DFT results

r²SCAN run on Cd2SeTe [P-6m2], at 1.5 GPa finished: density of states N(E) averaged over approximately EF ± 0.2 eV = 0.090 states/eV per atom
GGA-PBE run on SrRuO3 [I4/mcm] finished: density of states N(E) averaged over approximately EF ± 0.2 eV = 0.437 states/eV per atom, near-EF spin polarization = -36.01 %, largest single-site spin moment (m_max) = 1.316 Bohr magnetons [measured: SrRuO3 (Pnma): ordered moment = 1.4 μB (for Ru, neutron powder diffraction)]
GGA-PBEsol run on Co3PtSi4 [R3], +1.12% shear strain between [11-20] and [0001] finished: density of states N(E) averaged over approximately EF ± 0.2 eV = 0.432 states/eV per atom, strain energy per atom = 0.354 meV per atom, shear stress = 0.919 GPa
LDA run on TiNi2Sb [P63/mmc], on the lattice of HfNi2Sb finished: density of states N(E) averaged over approximately EF ± 0.2 eV = 0.840 states/eV per atom
WC run on IrRhCo2 [Cm], -2% uniaxial strain along [010] finished: density of states N(E) averaged over approximately EF ± 0.2 eV = 1.443 states/eV per atom, average Fermi velocity = 3.089 10⁵ m/s, near-EF spin polarization = -0.20 %, largest single-site spin moment (m_max) = 1.105 Bohr magnetons
WC run on Ni3Ga4 [C2/m] finished: density of states N(E) averaged over approximately EF ± 0.2 eV = 0.471 states/eV per atom
GGA-PBE run on TaTiO4 [Cmmm] finished: density of states N(E) averaged over approximately EF ± 0.2 eV = 0.524 states/eV per atom, near-EF spin polarization = 58.06 %, largest single-site spin moment (m_max) = 0.504 Bohr magnetons
GGA-PBE run on ZrSi3C2Ge2 [P3m1] finished: density of states N(E) averaged over approximately EF ± 0.2 eV = 0.332 states/eV per atom